CoGeO3 (No. 15)
functional: r2SCAN+rVV10
largest local magnetic moment (spin contribution): 2.659 μB
lab value: ordered moment = 2.86 μB (single crystal, for Co, 3 K, single-crystal neutron diffraction)

MgSb2P2O10 (No. 1)
functional: HSE06
unit-cell parameter a: 5.407 Å
b: 5.431 Å
lattice constant c: 8.035 Å

titanium vanadium oxide TiVO4 (No. 11), Br_O defect (site 4 of 4), substitution level 1/16
functional: PBEsol+SOC
M_tot per cell: 4.999 μB
largest local magnetic moment (spin contribution): 1.390 μB
maximum absolute local orbital moment: 0.020 μB

Cu4Ge2SeS5 (No. 1)
functional: r2SCAN+D3(BJ)-ATM
effective mass of electrons: 0.11 mₑ

lithium thallium manganese bromide Li2TlMnBr6 (No. 2), (100)-oriented surface, thickness t = 20.8 Å
functional: HSEsol
remark: doubtful: the cells may differ in a second way, such as a distortion that only some of them made, so their differences needn't come from the stated change
conduction band minimum below the vacuum level: 6.2 eV

cadmium telluride CdTe, Pt_Cd defect, substitution level 1/16
functional: PET-OMat-S+D3(BJ) (machine-learned potential)
ΔE_sub: 1.8 eV

Y-Rh-Ni-Al compound Y2RhNiAl (No. 44), (100)-oriented surface, thickness t = 4.1 Å
functional: LDA
remark: doubtful: it includes the strain energy of another functional's geometry
surface energy per unit area: 1.6 J/m2

ZrNb2Si2C5 (No. 156), B_Si defect (site 2 of 2), substitution level 1/8
functional: HSE06
density of electronic states g(E) within roughly 0.4 eV on either side of the Fermi level: 0.149 states/eV per atom

gallium aluminum sulfide GaAlS3 (No. 62), (010)-oriented surface, thickness t = 7.1 Å
functional: HSE06
mean nearest-neighbour (NN) spacing: 2.225 Å
geometric slab thickness excluding atomic radii: 7.045 Å
minimum atomic pair distance r_min: 2.164 Å

potassium lithium antimonide KLi2Sb (No. 59), (010)-oriented surface, thickness t = 14.0 Å
functional: HSE06
ionisation energy: 3.3 eV

barium yttrium iron oxide Ba2YFe3O8 (No. 123), F_O defect (site 3 of 3), with 12.5% fluorine
functional: HISS
remark: not the ground state
density of electronic states g(E) within roughly 0.4 eV on either side of the Fermi level: 0.000 states/eV per atom
M_tot per cell: 14 μB
largest local magnetic moment (spin contribution): 4.212 μB

Sc-Ni-Au compound ScNi4Au (No. 216), neutral Ni_Au defect, 24 atoms per supercell, pure elements as reference
functional: r2SCAN
formation energy E_f: 0.8 eV